Calculated properties

| Compound | Space group | System | Method | Remark | Result | experimental value |
|---|---|---|---|---|---|---|
| trigonal Nb2ScK3O8 | No. 164 | - | MACE-MPA-0 (machine-learned potential) | without LO-TO splitting | top optical phonon 858 cm⁻¹ | - |
| orthorhombic Na4Br2IClF4 | No. 38 | - | SevenNet-l3i5 (machine-learned potential) | - | energy of formation -1.8 eV per atom | - |
| monoclinic WS3 | No. 14 | - | DFT-PBEsol | - | volume 24 Å³ per atom | - |
| magnetite (Fe3O4) | No. 227 | -1.5% uniaxial strain along [001] | r²SCAN+rVV10 | - | volume 11 Å³ per atom | unstrained Fe3O4 (Fd-3m): volume = 10.53 Å³/atom (10 K, diffraction) |
| rhombohedral ZnSrO2 | No. 166 | -1.2% biaxial strain in the (0001) plane | LC-ωPBE | - | theoretical band gap 9.2 eV | ZnSrO2 (Pnma): band gap = 3.95 eV (nanostructure, optical absorption edge) |
| tetragonal TiRb2Cl4Br2 | No. 139 | +2.4% biaxial strain in the (001) plane, other dimensions held | DFT-PBEsol | - | theoretical band gap 1.7 eV | - |
| LaScGa2 | P4/mmm | +1% uniaxial strain along [001] | optB88-vdW | - | volume 23 Å³ per atom | - |
| monoclinic NbTaLu2Se8 | No. 3 | - | BEEF-vdW | doubtful | mean electron mass 1.26 electron masses | - |
| Au4CaSb2 | R-3m | - | DFT-HSE06 | - | theoretical band gap 0.0 eV | - |
| LaCu2Ga3 | P6/mmm | - | PET-OMat-S (machine-learned potential) | - | lowest optical phonon at the zone centre (negative if imaginary) 71.01 cm⁻¹ | - |
| monoclinic Ag2Y2Se3S | No. 8 | at 4 GPa | optB88-vdW | - | theoretical band gap 1.6 eV | - |
| trigonal Mo2HfO8 | No. 164 | - | vdW-DF2 | - | lowest optical phonon at the zone centre (negative if imaginary) 44.98 cm⁻¹ | - |
| cubic SnRhMnTi | No. 216 | - | MACE-MPA-0 (machine-learned potential) | - | shear modulus (Hill average) 50.57 GPa; Young's modulus (Hill average) 134.7 GPa; elastic constant C11 155.9 GPa; elastic constant C12 122.0 GPa; elastic constant C44 100.7 GPa; Poisson's ratio (Hill average) 0.332 | - |
| Cs2CaH2F2 | I4/mmm | - | DFT-HSE06 | - | bulk modulus 23 GPa | - |
| orthorhombic TiGeSi | No. 44 | - | DFT-r2SCAN | - | energy of formation -0.3 eV per atom | - |
| Zn3MoN4 | Pmn21 | -1% biaxial strain in the (001) plane | DFT-HSE06 | - | theoretical band gap 3.3 eV | - |
| tetragonal ZnHfAl | No. 107 | on the lattice of MgHfZn | DFT-HSE06 | - | density of states within about 0.2 eV of the Fermi level 0.517 states/eV per atom; mean Fermi velocity 5.446 10⁵ m/s | - |
| FeAl | Pm-3m | - | DFT-PBEsol | without LO-TO splitting | top optical phonon 358 cm⁻¹ | - |
| orthorhombic PdV5 | No. 65 | at 1.5 GPa | DFT-HSE06 | - | density of states within about 0.2 eV of the Fermi level 0.594 states/eV per atom | - |
| trigonal Ga2BP3 | No. 156 | -2.25% biaxial strain in the (0001) plane, other dimensions held | DFT-HSE06 | - | theoretical smallest direct gap 1.909 eV | - |
| orthorhombic AlGaB2N4 | No. 38 | - | DFT-r2SCAN | - | density 4.389 g/cm³; mean distance to the nearest neighbour 1.696 Å; lattice constant a 2.813 Å; lattice constant b 5.621 Å; lattice constant c 8.345 Å; mean distance from the N site to its 4 nearest neighbours 1.757 Å | - |
| tetragonal MoCs2Cl4Br2 | No. 139 | - | PET-OMat-S (machine-learned potential) | - | elastic constant C44 4.88 GPa; Poisson's ratio (Hill average) 0.284; longitudinal speed of sound in a polycrystal 1.988 km/s; transverse speed of sound in a polycrystal 1.092 km/s; elastic Debye temperature 111.0 K | - |
| CsGaAsH | P3m1 | - | PET-OMAD-S (machine-learned potential) | - | volume 24 Å³ per atom | - |
| ZnSiN2 | R-3m | +2.4% uniaxial strain along [0001] | PET-MAD-S 1.6 (machine-learned potential) | - | mean lattice thermal conductivity at 300 K 8.454 W/(m K); lattice thermal conductivity across the c axis at 300 K 10.77 W/(m K); lattice thermal conductivity along the c axis at 300 K 3.824 W/(m K); mean lattice thermal conductivity at 300 K with a single isotope of each element 8.554 W/(m K) | - |